First-principles data

At the PET-OMAD-S (machine-learned potential) level, In3NPAs (space group P3m1) shows an elastic constant C44 of 23.98 GPa.

At the MACE-MPA-0 (machine-learned potential) level, CoRu (space group P63/mmc, No. 194) shows an elastic constant C44 of 113.1 GPa, a Poisson's ratio (Hill average) of 0.282, a longitudinal speed of sound in a polycrystal of 6.292 km/s, a transverse speed of sound in a polycrystal of 3.469 km/s and an elastic Debye temperature of 495.7 K.

At the PET-OMAD-S+D3(BJ) (machine-learned potential) level, Ga2AlP3 (space group P3m1) shows an elastic constant C44 of 38.24 GPa.

At the PET-OMat-S (machine-learned potential) level, Ni5CuSn6 (space group P-3m1, No. 164) shows an elastic constant C44 of 61.39 GPa, a Poisson's ratio (Hill average) of 0.340, a longitudinal speed of sound in a polycrystal of 4.334 km/s, a transverse speed of sound in a polycrystal of 2.136 km/s and an elastic Debye temperature of 273.9 K.

According to PBE, wurtzite InAs has an elastic constant C44 of 20.24 GPa.

According to EAM (force field), ZrTa (space group P-3m1, No. 164) (remark: doubtful: it relaxed to a cell whose proportions differ from the given one's by over 8%) has an elastic constant C44 of 25.60 GPa and a Poisson's ratio (Hill average) of 0.420.

According to MACE-MPA-0 (machine-learned potential), Hf4CrN5 (space group I4/m, No. 87) has an elastic constant C44 of 95.71 GPa, a Poisson's ratio (Hill average) of 0.302, a longitudinal speed of sound in a polycrystal of 5.499 km/s, a transverse speed of sound in a polycrystal of 2.931 km/s and an elastic Debye temperature of 435.8 K.

According to PBE, fluorite-type PtAl2 (space group Fm-3m) has an elastic constant C44 of 43.94 GPa, a Poisson's ratio (Hill average) of 0.364, a longitudinal speed of sound in a polycrystal of 4.792 km/s, a transverse speed of sound in a polycrystal of 2.213 km/s and an elastic Debye temperature of 285.5 K.

According to SevenNet-0 (machine-learned potential), Mg2SSe (space group R3m) has an elastic constant C44 of 14.89 GPa.

At the Stillinger-Weber (force field) level, Hg6S3Se2Te (space group P3m1, No. 156) shows an elastic constant C44 of 17.98 GPa, a Poisson's ratio (Hill average) of 0.349, a longitudinal speed of sound in a polycrystal of 3.188 km/s, a transverse speed of sound in a polycrystal of 1.537 km/s and an elastic Debye temperature of 170.8 K.

According to MACE-MPA-0 (machine-learned potential), LaIn2Sn (space group P4/mmm, No. 123) has an elastic constant C44 of 34.67 GPa, a Poisson's ratio (Hill average) of 0.256, a longitudinal speed of sound in a polycrystal of 3.426 km/s, a transverse speed of sound in a polycrystal of 1.962 km/s and an elastic Debye temperature of 214.8 K.

According to SevenNet-l3i5 (machine-learned potential), PbMgSSe (space group R3m, No. 160) has an elastic constant C44 of 30.42 GPa, a Poisson's ratio (Hill average) of 0.288, a longitudinal speed of sound in a polycrystal of 3.867 km/s, a transverse speed of sound in a polycrystal of 2.109 km/s and an elastic Debye temperature of 242.6 K.

According to Stillinger-Weber (force field), ordered HgS0.4Se0.4Te0.2 (space group R3m, No. 160) has an elastic constant C44 of 17.35 GPa.

According to GFN1-xTB (tight binding), wurtzite InP has an elastic constant C44 of 20.27 GPa, a Poisson's ratio (Hill average) of 0.333, a Vickers hardness (empirical estimate) of 3.850 GPa, a longitudinal speed of sound in a polycrystal of 4.737 km/s, a transverse speed of sound in a polycrystal of 2.372 km/s and an elastic Debye temperature of 265.0 K. In the lab, InP (F-43m) shows a longitudinal speed of sound of 5.13 km/s and a transverse speed of sound of 3.1 km/s. In the lab, InP (zincblende, F-43m) shows a Poisson's ratio of 0.37 (single crystal, 300 K, stress and strain within (111) plane, derived from measured elastic constants, ultrasound velocity), a Knoop hardness of 535 kgf/mm², or 5.25 GPa (300 K) and a Debye temperature of 321 K (300 K).

At the PBEsol level, NiSb2O6 (space group P-31m, No. 162) (on the lattice of NiAs2O6) shows an elastic constant C44 of 110.0 GPa, a largest spin moment on one atom of 1.558 μB, a Poisson's ratio (Hill average) of 0.361, a longitudinal speed of sound in a polycrystal of 7.603 km/s, a transverse speed of sound in a polycrystal of 3.541 km/s and an elastic Debye temperature of 556.1 K. Experiment gives unstrained NiSb2O6 (P42/mnm) an ordered moment of 1.6 μB (for Ni, 1.5 K, neutron powder diffraction).

According to SevenNet-l3i5 (machine-learned potential), Ce2TiAlO6 (space group P4/mmm) has an elastic constant C44 of 93.64 GPa, a Poisson's ratio (Hill average) of 0.284, a longitudinal speed of sound in a polycrystal of 6.881 km/s, a transverse speed of sound in a polycrystal of 3.779 km/s and an elastic Debye temperature of 555.7 K.

According to WC, CsCl-type MgLa has an elastic constant C44 of 38.50 GPa, a Poisson's ratio (Hill average) of 0.260, a longitudinal speed of sound in a polycrystal of 3.813 km/s, a transverse speed of sound in a polycrystal of 2.171 km/s and an elastic Debye temperature of 231.1 K.

According to r2SCAN, rock-salt HfN (space group Fm-3m, No. 225) has an elastic constant C44 of 126.8 GPa, a Poisson's ratio (Hill average) of 0.258, a longitudinal speed of sound in a polycrystal of 6.093 km/s, a transverse speed of sound in a polycrystal of 3.479 km/s and an elastic Debye temperature of 510.4 K. As measured, it has a C44 of 150 GPa (rock salt), a Poisson's ratio of 0.25 (cubic) and a Debye temperature of 291 K (NaCl type, 298 K, diffraction, X-ray Debye-Waller factors).

At the PET-OMat-S (machine-learned potential) level, YPtAl (space group P-62m, No. 189) shows an elastic constant C44 of 52.02 GPa, a Poisson's ratio (Hill average) of 0.354, a longitudinal speed of sound in a polycrystal of 4.197 km/s, a transverse speed of sound in a polycrystal of 1.996 km/s and an elastic Debye temperature of 246.7 K.

According to PET-OMAD-S (machine-learned potential), Pd2BiAs (space group P-6m2, No. 187) has an elastic constant C44 of 20.23 GPa, a Poisson's ratio (Hill average) of 0.452, a longitudinal speed of sound in a polycrystal of 3.551 km/s, a transverse speed of sound in a polycrystal of 1.052 km/s and an elastic Debye temperature of 132.4 K.

According to PBEsol, CuIn2O4 (space group Fd-3m, No. 227) has an elastic constant C44 of 52.80 GPa, a largest spin moment on one atom of 0.594 μB, a Poisson's ratio (Hill average) of 0.377, a longitudinal speed of sound in a polycrystal of 5.429 km/s, a transverse speed of sound in a polycrystal of 2.410 km/s and an elastic Debye temperature of 347.6 K.

At the PET-OMat-S (machine-learned potential) level, RuRhGa2 (space group P4/mmm, No. 123) shows an elastic constant C44 of 80.24 GPa, a Poisson's ratio (Hill average) of 0.307, a longitudinal speed of sound in a polycrystal of 5.417 km/s, a transverse speed of sound in a polycrystal of 2.856 km/s and an elastic Debye temperature of 395.4 K.

According to PBEsol, CaCdAsBr (space group P-6m2) (remark: doubtful) has an elastic constant C44 of 8.71 GPa, a Poisson's ratio (Hill average) of 0.378, a longitudinal speed of sound in a polycrystal of 3.539 km/s, a transverse speed of sound in a polycrystal of 1.566 km/s and an elastic Debye temperature of 169.6 K.

At the PET-OMat-S (machine-learned potential) level, MoSn3S8 (space group R-3m, No. 166) shows an elastic constant C44 of 22.62 GPa, a Poisson's ratio (Hill average) of 0.227, a longitudinal speed of sound in a polycrystal of 3.915 km/s, a transverse speed of sound in a polycrystal of 2.327 km/s and an elastic Debye temperature of 264.7 K.

According to PET-OMAD-S (machine-learned potential), ordered Cd0.2Zn0.8S (space group I-4m2, No. 119) has an elastic constant C44 of 39.93 GPa, a Poisson's ratio (Hill average) of 0.322, a longitudinal speed of sound in a polycrystal of 5.035 km/s, a transverse speed of sound in a polycrystal of 2.579 km/s and an elastic Debye temperature of 315.6 K.

According to MACE-MPA-0 (machine-learned potential), PtNi3Ge4 (space group R3, No. 146) has an elastic constant C44 of 18.12 GPa.

At the PBE level, fcc Pd shows an elastic constant C44 of 75.13 GPa. When it is measured, the C44 is 71.73 GPa (cubic, single crystal, 300 K).

According to PET-OMat-S (machine-learned potential), PtCo2NiSi8 (space group R3m, No. 160) has an elastic constant C44 of 44.92 GPa.

According to PET-MAD-S 1.6+D3(BJ) (machine-learned potential), InBNAs (space group P-6m2, No. 187) has an elastic constant C44 of 6.47 GPa and a Poisson's ratio (Hill average) of 0.288.

According to PET-OMat-S (machine-learned potential), Fe5NiTe6 (space group P-3m1, No. 164) has an elastic constant C44 of 31.90 GPa, a Poisson's ratio (Hill average) of 0.117, a longitudinal speed of sound in a polycrystal of 3.142 km/s, a transverse speed of sound in a polycrystal of 2.069 km/s and an elastic Debye temperature of 256.1 K.

At the PET-MAD-S 1.6 (machine-learned potential) level, Hf4Al2CN (space group P-3m1, No. 164) shows an elastic constant C44 of 122.8 GPa.

At the GFN1-xTB (tight binding) level, Sn (space group P63/mmc, No. 194) shows an elastic constant C44 of 17.51 GPa, a Poisson's ratio (Hill average) of 0.351, a Vickers hardness (empirical estimate) of 2.900 GPa, a longitudinal speed of sound in a polycrystal of 3.830 km/s, a transverse speed of sound in a polycrystal of 1.833 km/s and an elastic Debye temperature of 188.5 K. Experiment gives Sn (I41/amd) a Poisson's ratio of 0.33 (293 K, annealed), a Vickers hardness of 7 kgf/mm² (microhardness) and a transverse speed of sound of 1.67 km/s (polycrystal, 295 K). Experiment gives Sn (phase not stated) a longitudinal speed of sound of 3.32 km/s (bulk (plate) velocity) and a Debye temperature of 195 K (0 K, calorimetric, low-temperature limit).